compound & space group & system & observed & method & remark & result \\
\hline
Bi₂Ge₃Se₆ & No. 166 & - & - & r2SCAN+D4 & - & formation energy -0.28 eV/atom \\
HLaN₂O₂RaSi & No. 62 & - & - & r2SCAN+rVV10 & - & magnetic moment 0.00 μB/atom \\
NbPS & No. 71 & compare: mixture & volume = 16.08 Å³/atom (diffraction) & PBEsol & - & volume in PBEsol 15.78 Å³ per atom; formation energy in PBEsol -0.949 eV per atom \\
YB (yttrium boride) & No. 166 & - & - & r2SCAN+rVV10 & - & bulk modulus 84 GPa \\
K₂NaO₄Sb & No. 13 & - & - & HSE06 & - & theoretical band gap 4.01 eV \\
PbCd₂Br₆ (lead cadmium bromide) & No. 166 & - & - & r2SCAN+rVV10 & - & shear modulus 9 GPa; Young's modulus 23 GPa \\
Ac₂S₇Si₂ & No. 14 & - & - & r2SCAN & - & volume 26.1 Å³/atom \\
Sr-åkermanite (Sr2MgSi2O7) & P-421m & - & - & HSE06 & - & theoretical least direct gap 6.63 eV \\
Ba2Ge2Te & I-42d & - & - & r2SCAN+rVV10 & - & density 4.57 g/cm³; energy above competing phases 193 meV/atom; cohesive energy 4.05 eV/atom \\
BaCu2SnS4 & I222 & - & - & an optimally tuned hybrid (PBE-based) & - & tuned share of exact exchange at short range 28.5 %; spread of the Wannier function that it's tuned on 0.63 Å² \\
Sc₄NiPd₃ intermetallic & No. 229 & (2 1 1) facet, no spin & - & r2SCAN & - & surface energy 1.45 J/m2 \\
CsOSc₂Te₂ & No. 123 & - & - & PBEsol & - & shear modulus 28 GPa; Young's modulus 68 GPa \\
N₅O₂Zr₆ & No. 166 & - & - & r2SCAN & - & theoretical band gap 0.00 eV \\
Li29MgZnO(CN2)15(NH2) & Cm & - & - & HSE06 & - & theoretical band gap 4.92 eV \\
MnInCrS4 & Imma & - & - & r2SCAN & - & largest atomic moment 4.17 μB; magnetisation 0.00 T; lead of parallel spins over the best other order -12 meV per magnetic atom \\
MgRu₈Ga₂₃ intermetallic & No. 12 & - & - & r2SCAN & - & volume 17.6 Å³/atom \\
FH₁₄Mg₃Rb₉ & No. 140 & - & - & r2SCAN & - & formation energy -0.49 eV/atom \\
Y₄CoAu₃Pb₄ intermetallic & No. 215 & - & - & r2SCAN & - & shear modulus 38 GPa; Young's modulus 98 GPa \\
AgMg₆ScS₈ (silver magnesium scandium sulfide) & No. 225 & - & - & the study of doping limits (r2SCAN, against HSE06's band edges) & - & p-type doping limit above the valence-band top 1.10 eV; n-type doping limit below the conduction-band bottom 1.89 eV; lower doping limit 1.10 eV \\
ScW₂N₄ (scandium tungsten nitride) & No. 58 & - & - & r2SCAN & - & shear modulus 155 GPa; Young's modulus 384 GPa \\
ordered Ga₀.₂₅Al₀.₇₅As(1 1 0) slab & No. 215 & - & - & r2SCAN & on (110), N next to Al, H to As & barrier to splitting adsorbed NH3 in r2SCAN 0.49 eV; transition-state energy for splitting NH3 in r2SCAN -1.27 eV \\
ordered In₀.₅Ga₁.₅O₃ & No. 8 & - & - & r2SCAN+rVV10 & - & bulk modulus 65 GPa \\
Fe2VGa & Fm-3m & - & - & r2SCAN & - & magnetic moment 0.00 μB/atom \\
As₂CsOTi₂(0 0 1) slab & No. 140 & slab: large & - & RPBE & - & adsorption energy of CO by RPBE -0.12 eV \\
Ag2SiS3 & Cmc21 & - & - & r2SCAN+rVV10 & - & formation energy -0.45 eV/atom \\
F₄O₂Rb₂Te & No. 139 & - & - & r2SCAN+rVV10 & - & bulk modulus 22 GPa \\
As₂O₉SrTa₂ & No. 166 & copper at an interstitial site (Cuᵢ) & - & the study of a defect (r2SCAN+rVV10, against HSE06's band edges) & - & defect's formation energy in mid-gap, under the growth that favours it 0.65 eV; mid-gap cost of interstitial Cu from its element 0.65 eV \\
Ac₂Ni₂Ga intermetallic & No. 71 & (1 1 0) facet, no spin & - & r2SCAN & - & work function 2.27 eV \\
Cs₂PbTiO₄ (cesium lead titanium oxide) & No. 166 & - & - & r2SCAN & - & shear modulus 12 GPa; Young's modulus 31 GPa \\
NaLiSiB3 & P63mc & - & - & r2SCAN & - & volume 13.9 Å³/atom \\
ordered Mg₀.₅Zn₀.₅Se₂ & No. 14 & hydrogen at an interstitial site (Hᵢ) & - & the study of a defect (r2SCAN, against HSE06's band edges) & - & defect's formation energy in mid-gap, under the growth that favours it 1.39 eV \\
V₇S₈ (vanadium sulfide) & No. 152 & (101̄2) facet & - & r2SCAN & on the V side of (10−12), next to V & barrier to splitting adsorbed N2 in r2SCAN 2.35 eV; barrier to splitting gaseous N2 in r2SCAN 1.16 eV; energy of N2's fragments side by side in r2SCAN -0.05 eV; transition-state energy for splitting N2 in r2SCAN 1.160 eV \\